DFT results

Ni₄Zn₃Ge [I4/mmm], (112) face, spin polarization neglected | r2SCAN | E_vac − EF 4.38 eV
hexagonal gallium(II) sulfide | HSE06 | calculated minimum direct band gap 2.73 eV [experiment: smallest direct gap = 3.05 eV]
Zr2Pd3P3 [Pnma] | r2SCAN | cell volume per atom 16.3 Å³ per atom
sphalerite zinc selenide | r2SCAN | LTC in the direction of easiest heat flow at room temperature from the phonon Boltzmann equation at the r2SCAN level 19.69 W/mK